ZnBe3Se4 (I-42m); r²SCAN; density ρ: 4.58 g/cc; formation energy with respect to competing phases: 14 meV per atom; cohesive energy: 3.78 eV/atom
α-PbO2-type GeO2 (Pbcn, #60); r²SCAN; bulk modulus K: 263 GPa [measured: bulk modulus = 256 GPa (powder, diamond-anvil X-ray diffraction)]
hexagonal AuLuS2 (P63/mmc, #194), temperature: 300; PBEsol; c-axis lattice thermal conductivity at room temperature (BTE, PBEsol): 2.41 W/(m·K)
orthorhombic ZnYCsTe3 (Cmcm, #63); DD-r2SCANH with spin-orbit coupling; computed energy band gap: 2.4 eV
AlV3O9 (C2/c); DD-r2SCANH; difference between the lowest direct and fundamental band gaps (E_dir − Eg) in DD-r2SCANH: 0.00 eV
tetragonal Pd8Fe3 (I4/mmm, #139); r²SCAN; maximum local magnetic moment: 3.36 μB; saturation magnetisation μ_0M_s: 0.90 T; absolute value of the spin polarization at EF: 53 %; energy change from FM to the most stable non-FM ordering: 4 meV per magnetic atom
3R-ScCuO2, (01-12) facet; r²SCAN; ionization potential: 4.8 eV
NiRh2Se4 (C2/m); r2SCAN+rVV10; average volume per atom: 18 Å³/atom [measured: volume = 17.75 Å³/atom (diffraction)]
tetragonal Zn2Ni5Ge (I4/mmm, #139); r2SCAN, harmonic; minimum optical phonon frequency at q = 0 (r2SCAN, imaginary given as negative): 140 cm⁻¹; highest zone-centre mode frequency from r²SCAN, neglecting LO–TO splitting: 272 cm⁻¹; r2SCAN minimum phonon frequency ω_min over cell-doubling modes (< 0 if imaginary): 20 cm⁻¹; r2SCAN imaginary soft-mode frequency (most negative value, 0 if none): 0 cm⁻¹; highest r2SCAN phonon frequency: 285 cm⁻¹; mode-averaged phonon frequency ω_avg from the r2SCAN meta-GGA: 182 cm⁻¹
orthorhombic RhLa2 (Pnma, #62), (011) facet; r²SCAN; work function: 2.5 eV
monoclinic ordered Sc0.25Ga0.75N (Cm, #8); HSE06; computed minimum direct band gap: 3.46 eV; computed fundamental gap including spin–orbit effects: 3.40 eV; density ρ: 5.31 g/cc; formation energy with respect to competing phases: 133 meV per atom
monoclinic V3GaO9 (C2/c, #15); r2SCAN+U; pressure coefficient of the highest zone-center phonon frequency: 3.32 cm⁻¹ per GPa; −∂ln ω/∂ln V of the highest-frequency phonon at Γ: 0.14; pressure coefficient of the highest-frequency Raman mode: 3.32 cm⁻¹ per GPa; min. mode Gruneisen parameter at Γ (wavenumbers over 50 cm⁻¹): -1.33; bulk modulus K under hydrostatic loading: 42 GPa; highest Γ-point phonon frequency without LO–TO splitting: 1043 cm⁻¹
pyrochlore Y2Ge2O7 (Fd-3m, #227); HSE06; heat of formation: -2.7 eV/atom
monoclinic Co12Fe5Sm2C (C2/m, #12); r²SCAN (remark: 4f moments left out); maximum local magnetic moment: 2.91 μB; saturation magnetisation μ_0M_s: 1.50 T; absolute value of the spin polarization at EF: 53 %; energy change from FM to the most stable non-FM ordering: 77 meV per magnetic atom
HfAl4C4 (P-3m1); r²SCAN; magnetic moment per atom: 0.0 μB per atom
orthorhombic CrV5 (Cmmm, #65); r²SCAN; spectral width of the hyperbolic region: 0.00 eV; chroma C*: 1; CIELAB L*: 78; CIELAB red–green component: -1; b*: 1; lowest principal plasma energy: 5.87 eV